Calculated properties

r2SCAN+D4 gives Sb$_{8}$Se$_{5}$STe$_{6}$ in Cm, #8 (+3% uniaxial strain along [100]) a calculated energy band gap of 0.56 eV.

r2SCANh predicts that YScAl$_{2}$N$_{4}$ in I$\bar{4}$m2, #119 has a calculated min. direct gap of 2.116 eV and a median of the energy distribution of optical transitions of 7.681 eV.

LAK gives BaK$_{2}$GeSSe$_{3}$ in P1, #1 a hole effective mass (harmonic mean over directions) of 1.535 m₀.

DFT-LDA predicts that bismuth diselenide in P$\bar{1}$, #2 (remark: doubtful: the gap is so narrow that the bands may be inverted) has an average electron effective mass of 0.12 m₀.

rVV10 predicts that Pb2H2Cl4 in P21/c has a wavenumber of the lowest-lying optical phonon at the Brillouin zone centre (negative if imaginary) of 25.23 1/cm.

r2SCAN meta-GGA gives Ta$_{2}$WB$_{6}$ in R$\bar{3}$m, #166 (-1% uniaxial strain along [11-20]) a cell length a of 5.291 Å, a lattice parameter c of 10.09 Å, a calculated density of 12.51 g/cm3, an average nearest-neighbor distance of 1.948 Å, a distance from tungsten to the closest atom in its first coordination shell of 2.420 Å and a longest center-to-vertex distance in the W coordination polyhedron of 2.432 Å.

HSE06 hybrid DFT predicts that V2TiSi2C5 in P3m1 has a calculated energy band gap of 0.00 eV.

HSE06 hybrid DFT gives antimony trisulfide in R$\bar{3}$c, #167 (remark: doubtful: it relaxed to a cell whose proportions differ from the given one's by over 8%) a V/N of 29.2 Å³/atom. In experiments on Sb2S3 (Pnma), the volume is 24.41 Å³/atom (diffraction).

DFT (PBEsol) gives ordered Ti$_{0.75}$Zr$_{0.25}$C in Cmmm, #65 (on the lattice of Ti3VC4) a DOS near E$_{F}$ (about ±0.2 eV) of 0.146 states/eV per atom.

r2SCAN meta-GGA gives Mg4GaPb5 in P4/mmm a V/N of 25.6 Å³/atom.

DFT (PBEsol) gives La$_{2}$CoPt$_{3}$Ge$_{4}$ in P$\bar{4}$m2, #115 (spins alternating (001) planes) a DOS near E$_{F}$ (about ±0.4 eV) of 0.553 states/eV per atom, a largest on-site spin moment of 0.945 μB and a ΔE vs. the FM-initialized calculation of 3.33 meV per Co atom.

vdW-DF predicts that SnH$_{3}$Cl in Cmc2$_{1}$, #36 has a hole effective mass (harmonic mean over directions) of 1.820 m₀.